{"compound": "NbNi3", "space_group": "Pm-3m, cubic", "method": "GGA-PBEsol", "softest optical mode frequency at q = 0 (negative if unstable) [cm-1]": 166.3}
{"compound": "Cu3N", "space_group": "Pm-3m", "system": "+2.4% biaxial strain in the (110) plane, other dimensions held", "method": "PBEsol+U", "softest optical mode frequency at q = 0 (negative if unstable) [cm-1]": 86.61}
{"compound": "TaNbMn", "space_group": "Imma, orthorhombic", "method": "HSE", "remark": "doubtful: it relaxed to a cell whose proportions differ from the given one's by over 8%", "softest optical mode frequency at q = 0 (negative if unstable) [cm-1]": 116.5}
{"compound": "Zr2TiCu", "space_group": "P4/mmm", "method": "r²SCAN", "softest optical mode frequency at q = 0 (negative if unstable) [cm-1]": 112.4}
{"compound": "Ir2PdLi3", "space_group": "Cmmm, orthorhombic", "method": "HSE", "softest optical mode frequency at q = 0 (negative if unstable) [cm-1]": -50.48}
{"compound": "PbSnTeSe", "space_group": "P21/m, monoclinic", "system": "+3.6% shear, axes [100] and [010]", "method": "GGA-PBEsol", "softest optical mode frequency at q = 0 (negative if unstable) [cm-1]": 20.18}
{"compound": "hcp Ag", "space_group": "P63/mmc", "system": "+2% biaxial strain in the (11-20) plane, other dimensions held", "method": "HSEsol", "softest optical mode frequency at q = 0 (negative if unstable) [cm-1]": 65.23}
{"compound": "Ti2Pt2GeSn", "space_group": "R3m, rhombohedral", "method": "r²SCAN", "softest optical mode frequency at q = 0 (negative if unstable) [cm-1]": 82.93, "relative permittivity εr (electronic contribution, averaged over directions)": 18.09, "zero-frequency electronic refractive index (directional average)": 4.254}
{"compound": "InGa2BP4", "space_group": "R3m", "system": "+0.5% biaxial strain in the (0001) plane", "method": "r²SCAN", "softest optical mode frequency at q = 0 (negative if unstable) [cm-1]": 54.43}
{"compound": "In2S2Se", "space_group": "Imm2", "method": "PET-OMAD-S (machine-learned potential)", "softest optical mode frequency at q = 0 (negative if unstable) [cm-1]": 12.36}
{"compound": "In2GaAl3P6", "space_group": "P31m, trigonal", "method": "r²SCAN", "softest optical mode frequency at q = 0 (negative if unstable) [cm-1]": 84.59, "relative permittivity εr (electronic contribution, averaged over directions)": 8.277, "zero-frequency electronic refractive index (directional average)": 2.877, "ne − no": 0.063}
{"compound": "CCl2F2", "space_group": "Fdd2, orthorhombic", "system": "pressure: 1.5 GPa", "method": "HSE06+D3(BJ)", "softest optical mode frequency at q = 0 (negative if unstable) [cm-1]": 27.27}
{"compound": "Li2MgGeSe3S", "space_group": "P1", "method": "r²SCAN", "softest optical mode frequency at q = 0 (negative if unstable) [cm-1]": 76.49, "relative permittivity εr (electronic contribution, averaged over directions)": 4.644, "zero-frequency electronic refractive index (directional average)": 2.155}
{"compound": "BaPtCuZn", "space_group": "R3m, rhombohedral", "method": "SevenNet-l3i5 (machine-learned potential)", "softest optical mode frequency at q = 0 (negative if unstable) [cm-1]": 42.50}
{"compound": "GaAuBi2", "space_group": "R3m", "system": "at 1.5 GPa", "method": "HSE", "softest optical mode frequency at q = 0 (negative if unstable) [cm-1]": 24.32}
{"compound": "AgMgBO3", "space_group": "P-1, triclinic", "method": "GGA-PBEsol", "softest optical mode frequency at q = 0 (negative if unstable) [cm-1]": 73.71, "relative permittivity εr (electronic contribution, averaged over directions)": 3.967, "zero-frequency electronic refractive index (directional average)": 1.992}
{"compound": "MgZn4S3Te2", "space_group": "Imm2", "system": "-2% uniaxial strain along [100]", "method": "r²SCAN", "softest optical mode frequency at q = 0 (negative if unstable) [cm-1]": 41.52, "relative permittivity εr (electronic contribution, averaged over directions)": 5.984, "zero-frequency electronic refractive index (directional average)": 2.446}
{"compound": "K2FBr", "space_group": "R-3m, rhombohedral", "method": "r²SCAN", "softest optical mode frequency at q = 0 (negative if unstable) [cm-1]": 102.8}
{"compound": "MgLa2Ag", "space_group": "Fm-3m, cubic", "method": "HSE", "softest optical mode frequency at q = 0 (negative if unstable) [cm-1]": 58.04}
{"compound": "Cs2GeCl5Br", "space_group": "I4mm, tetragonal", "system": "+1.6% strain applied along the [110] axis", "method": "HSE", "softest optical mode frequency at q = 0 (negative if unstable) [cm-1]": 38.00}
{"compound": "PdAl2", "space_group": "Fm-3m, cubic", "system": "+6.75% shear, axes [110] and [001]", "method": "GGA-PBEsol", "softest optical mode frequency at q = 0 (negative if unstable) [cm-1]": 230.8}
{"compound": "BaAgGa3", "space_group": "I4mm, tetragonal", "method": "PET-OMAD-S (machine-learned potential)", "softest optical mode frequency at q = 0 (negative if unstable) [cm-1]": 63.41}
{"compound": "K2NiF4-type Sr2TiO4", "system": "(110) plane strained biaxially by +1%", "method": "GGA-PBEsol", "softest optical mode frequency at q = 0 (negative if unstable) [cm-1]": 104.2, "Tr(κL)/3 at 300 K [W m-1 K-1]": 4.837, "basal-plane (⊥ c) lattice thermal conductivity at T = 300 K [W m-1 K-1]": 5.380, "lattice thermal conductivity κL along c at 300 K [W m-1 K-1]": 3.749, "Tr(κL)/3 at 300 K with zero isotopic mass variance [W m-1 K-1]": 4.850, "experiment": "Sr2TiO4 (I4/mmm): thermal conductivity 2.9 W/(m K) (film, 200 nm, along c, 295 K, time-domain thermoreflectance)"}
{"compound": "TaPSe", "space_group": "Immm", "method": "GGA-PBEsol", "softest optical mode frequency at q = 0 (negative if unstable) [cm-1]": 101.1}
{"compound": "Zn5S2Se2Te", "space_group": "I-4m2", "method": "GGA-PBEsol", "softest optical mode frequency at q = 0 (negative if unstable) [cm-1]": 47.01}
{"compound": "Pt6Zn2N", "space_group": "P4/mmm, tetragonal", "method": "GGA-PBEsol", "softest optical mode frequency at q = 0 (negative if unstable) [cm-1]": 18.70}
{"compound": "WRu2Ni", "space_group": "I4/mmm, tetragonal", "method": "SevenNet-0 (machine-learned potential)", "softest optical mode frequency at q = 0 (negative if unstable) [cm-1]": 110.3}
{"compound": "MgHg3O4", "space_group": "Pmmm", "method": "MACE-MPA-0 (machine-learned potential)", "remark": "doubtful: it relaxed to a cell whose proportions differ from the given one's by over 8%", "softest optical mode frequency at q = 0 (negative if unstable) [cm-1]": -112.5}
{"compound": "Cs2AgBiCl6 double perovskite", "space_group": "Fm-3m", "method": "r²SCAN", "softest optical mode frequency at q = 0 (negative if unstable) [cm-1]": 14.58, "relative permittivity εr (electronic contribution, averaged over directions)": 3.782, "zero-frequency electronic refractive index (directional average)": 1.945, "ne − no": 0.000}
{"compound": "AgHg2GaTe4", "space_group": "I-42m, tetragonal", "system": "(001) biaxial strain, ε∥ = +2.4%, ε⊥ = 0", "method": "BEEF-vdW", "softest optical mode frequency at q = 0 (negative if unstable) [cm-1]": 20.82}
{"compound": "TaAl2W3", "space_group": "P4/mmm, tetragonal", "method": "GGA-PBEsol", "softest optical mode frequency at q = 0 (negative if unstable) [cm-1]": 100.6}
{"compound": "In2GaAlP3Sb", "space_group": "Cm, monoclinic", "method": "LDA", "softest optical mode frequency at q = 0 (negative if unstable) [cm-1]": 58.16}